Calculated properties

Calculations on CaV2O6 in P-31m with r2SCAN yield a directionally averaged hole effective mass (harmonic mean) of 1.501 m0.
Calculations on MnMo2 in I4/mmm with MACE-MPA-0 (machine-learned potential) (remark: not the ground state) yield an average volume per atom of 14.6 A^3/atom.
With PBEsol, we obtain for TiY3O in Pm-3m (with the lattice vectors of Y3ZrO) a near-Fermi-level density of states (DOS, window half-width ≈ 0.2 eV) of 1.313 states/eV per atom, a spin polarization around the Fermi energy of 8.14 %, a G_VRH of 38.45 GPa, a Young's modulus E in the Hill approximation of 96.54 GPa, a second-order elastic constant C11 of 95.80 GPa and a second-order elastic constant C12 of 50.73 GPa.
Calculations on ZrMo2Se8 in C2/m with rev-vdW-DF2 yield a near-Fermi-level density of states (DOS, window half-width ≈ 0.4 eV) of 0.585 states/eV per atom.
With HSE06+D3, we obtain for beta-O a maximum local spin moment of 0.831 μB.
Calculations on AlCo2Ta in Fm-3m with EAM (force field) yield an average volume per atom of 13.7 A^3/atom.
Calculations on BiFe2CaO6 in R3 (without spin polarization) with r2SCAN yield an a-axis lattice constant of 5.340 Å, a cell parameter along the c axis of 12.79 Å, a mass per unit volume of 7.206 g/cm^3 and an average nearest-neighbor distance ⟨dNN⟩ of 1.980 Å.
Calculations on InPt9TiHf in I4/mmm (at 2 gigapascals) with PBEsol yield a near-Fermi-level density of states (DOS, window half-width ≈ 0.4 eV) of 0.398 states/eV per atom.
With LDA, we obtain for full-Heusler Co2MnSi ((001)-plane biaxial strain: +2.4%, cell clamped out of plane) a near-Fermi-level density of states (DOS, window half-width ≈ 0.2 eV) of 0.347 states/eV per atom, an average electron speed at the Fermi level of 4.618 10⁵ m/s, a spin polarization around the Fermi energy of 76.41 %, a maximum local spin moment of 2.905 μB, a total energy per atom referenced to zero strain of 20.51 meV atom⁻¹ and an average in-plane stress (tensile positive) of 12.36 GPa. In experiments on unstrained Co2MnSi (L21, Fm-3m), the ordered moment is 3.6 μB (for Mn).
With PBEsol+DMFT, we obtain for Fe3B in I-42m (-1.2% biaxial strain in the (100) plane) a calculated energy band gap of 0.00 eV.
Calculations on Mo5Ta3 in Imm2 (+2% (100) biaxial strain) with EAM (force field) yield a total energy per atom referenced to zero strain of 14.75 meV atom⁻¹ and an average in-plane stress (tensile positive) of 7.095 GPa.
With PBEsol, we obtain for Ni8RhTa2 in C2/m a near-Fermi-level density of states (DOS, window half-width ≈ 0.4 eV) of 1.034 states/eV per atom.
With r²SCAN-L, we obtain for Al2Mg3Co6Si in Immm (at 3 gigapascals) a near-Fermi-level density of states (DOS, window half-width ≈ 0.4 eV) of 0.487 states/eV per atom.
Calculations on B2PSb in I-42d with r2SCAN yield a calculated energy band gap of 1.09 eV.
With HSE06+BSE, we obtain for TaBaSbO6 in P312 an Eb^exc of the direct-exciton ground state of 0.841 eV, a reflectivity R(λ = 589 nm) of 11.25 % and an index of refraction at 589 nm of 2.010.
With PBEsol, we obtain for FePdS2 in P-6m2 (at 16 GPa) (remark: doubtful) a net magnetic moment μ of 0.14 Bohr magnetons per atom.
With HSE12, we obtain for CsCoBr3 in Pm-3m (remark: not the ground state) a net magnetic moment μ of 0.60 Bohr magnetons per atom.
Calculations on Bi2PbSr in P4/mmm with PBEsol yield a compression modulus of 44 GPa.
With rev-vdW-DF2, we obtain for Sn3STe5 in P3m1 a formation energy from the elements of -0.15 eV/atom.
With OFR2, we obtain for SrN6 in P2_1/m (uniaxially strained by +1.5% along [100]) an average volume per atom of 14.0 A^3/atom.
Calculations on La2Mg in I4/mmm (at 6 gigapascals) with PBEsol yield a near-Fermi-level density of states (DOS, window half-width ≈ 0.2 eV) of 0.934 states/eV per atom and an average electron speed at the Fermi level of 4.256 10⁵ m/s.
With HSE06, we obtain for Cu2ScGeP in I4mm (remark: doubtful: it includes the strain energy of another functional's geometry) a formation energy from the elements of -0.47 eV/atom.
Calculations on PbGa4Ca5 in P4/mmm with LDA yield an average volume per atom of 23.4 A^3/atom.
With r2SCAN, we obtain for Ag3Rb2KO6 in C2/m (C2/m-ordered, unlike-pair fraction 67%) an average volume per atom of 16.8 A^3/atom.
Calculations on Al3In4Sb2As5 in R3m with MS1 (remark: doubtful: it includes the strain energy of another functional's geometry) yield a formation energy from the elements of -0.29 eV/atom.
Calculations on Sn2In3AlMn6Zr in P-6m2 (AFM, alternating (10-11) planes) with MS-PBEl yield a net magnetic moment μ of 0.00 Bohr magnetons per atom.
With TASK, we obtain for SnFeLaBaO6 in Pc (AFM, alternating (001) planes) a maximum local spin moment of 4.225 μB.
With HSE06, we obtain for Al2PtRh in P4/mmm a near-Fermi-level density of states (DOS, window half-width ≈ 0.2 eV) of 0.202 states/eV per atom and an average electron speed at the Fermi level of 10.75 10⁵ m/s.
With r²SCAN+D3(BJ), we obtain for GaCuP2Se6 in P-31c a me* of 0.20 m0.
Calculations on r-Al2Ti (-2.4% (100) biaxial strain) with MACE-MPA-0 (machine-learned potential) yield an average volume per atom of 15.4 A^3/atom. As measured, unstrained Al2Ti (Cmmm) has a volume of 16.09 Å³/atom (diffraction).
Calculations on In5AsAlP7 in R3m (-1% biaxial strain in the (0001) plane) with r2SCAN yield a (0001) out-of-plane strain of 0.576 %.
With HSE06, we obtain for GaZnMg in P6_3/mmc a second-order elastic constant C33 of 63.65 GPa, a second-order elastic constant C44 of 10.04 GPa, a VRH Poisson's ratio of 0.374, a polycrystalline P-wave velocity of 3.969 km/s, an aggregate shear-wave velocity VS of 1.782 km/s and a Debye temperature derived from elastic moduli of 229.0 K.